Calculated properties

crystal  symmetry  system  theory  remark  result  experiment
Cs₂SiSe₄  C2/m, no. 12  -  PBE  -  volume 38.6 Å³/atom  volume 35.12 Å³/atom (298 K, diffraction)
Sr₂FeMoO₆ (strontium ferromolybdate)  Fm3̄m, no. 225  external pressure of 4.5 GPa  PET-OMat-S (machine-learned potential)  -  volume 12.0 Å³/atom  Sr2FeMoO6 (I4/mmm) at ambient pressure: volume 12.28 Å³/atom (diffraction)
ordered In₀.₅Ga₀.₅Sb  Cm, no. 8  -  PET-MAD-S 1.6 (machine-learned potential)  -  lowest optical phonon at the zone centre (negative if imaginary) 38.85 cm⁻¹  -
TiNb₂N₃  I4/mmm, no. 139  -  PET-OMat-S (machine-learned potential)  -  bulk modulus 281 GPa  -
ordered Sn₀.₅Ge₀.₅HfO₃  -  nanosheet, +1% in-plane biaxial strain  PBE0@PBE  doubtful  ionization potential 6.95 eV  -
h-boron nitride  -  ε = -2.4% along [112̄0], all other strain components zero  revPBE  doubtful  hole mass (harmonic mean over directions) 0.907 m_e  -
ThPd4Al8  I4/mmm  on the lattice of ThCu4Al8  PBEsol  -  mean distance to the nearest neighbour 2.624 Å; mean distance from the Pd site to its 10 nearest neighbours 2.617 Å  -
ordered MoS₀.₅Se₁.₅  -  nanosheet  PBE  doubtful  ionization potential 5.26 eV  -
BiSbSe2  P3m1  -  PBE+D3(BJ)  -  volume 28.0 Å³/atom  -
ordered Ta₀.₂₅Nb₀.₇₅N  P3m1, no. 156  external pressure of 3 GPa  r²SCAN  -  density of states within about 0.2 eV of the Fermi level 0.502 states/eV per atom  -
Ta3Mo3N4  P4mm  -  PBE  -  lattice constant a 3.044 Å; lattice constant c 12.65 Å; density 12.56 g/cm³; mean distance to the nearest neighbour 2.177 Å; shortest distance from N to its first shell of neighbours 2.134 Å; longest distance from N to its first shell of neighbours 2.276 Å  -
Y2Sc3N5  I4/mmm  -  PBE  -  volume 12.9 Å³/atom  -
AuAl2Bi2  C2/c  -1% uniaxial strain along [001]  MACE-MPA-0 (machine-learned potential)  -  volume 24.5 Å³/atom  -
ordered W₀.₅Mo₀.₅Pt  Pm, no. 6  +1.5% axial strain in the [001] direction  PET-MAD-S 1.6 (machine-learned potential)  -  energy relative to the unstrained cell 2.991 meV/atom; uniaxial stress, positive in tension 4.271 GPa  -
In2AsSb  P3m1  -  PET-OMat-S+D3(BJ) (machine-learned potential)  -  formation energy -0.08 eV/atom  -
ordered ZnGeAs₀.₅P₁.₅  C2, no. 5  external pressure of 1.5 GPa  PBEsol  doubtful  electron effective mass 0.36 m_e  -
B2 MgSc  Pm-3m  -2% uniaxial strain along [110]  PBEsol  -  lowest optical phonon at the zone centre (negative if imaginary) 261.4 cm⁻¹  -
ordered Ba₀.₅Ca₀.₅TiO₃  P4mm, no. 99  -  PBE  -  formation energy -3.09 eV/atom  -
ordered AlAs₀.₇₅Sb₀.₂₅  Amm2, no. 38  -  PET-MAD-S 1.6+D3(BJ) (machine-learned potential)  -  bulk modulus 64 GPa  -
Ge4S2SeTe  Pm  +2% biaxial strain in the (001) plane, other dimensions held  rev-vdW-DF2  -  calculated smallest direct gap 0.784 eV  -
CaSO₄ (calcium sulphate)  F4̄3m, no. 216  +0.5% axial strain in the [001] direction  MACE-MPA-0+D3(BJ) (machine-learned potential)  without LO-TO splitting  highest zone-center phonon 1064 cm-1  unstrained CaSO4 (Cmcm): highest zone-centre phonon 1160 cm⁻¹ (Raman)
DyTaO4  P2/c  +2% biaxial strain in the (010) plane  PBEsol  -  magnetic moment 0.83 μB/atom  -
ordered In₀.₅Ga₀.₅N  P6₃mc, no. 186  external pressure of 8 GPa  vdW-DF2  -  calculated band gap 0.50 eV  In0.5Ga0.5N (alloy, wurtzite, P63mc): band gap 1.75 eV (film, 295 K, optical absorption)
ordered Hg₀.₂₅Mg₀.₇₅S₀.₅Se₀.₅  Pmm2, no. 25  -  PBEsol  without LO-TO splitting  highest zone-center phonon 356 cm-1  -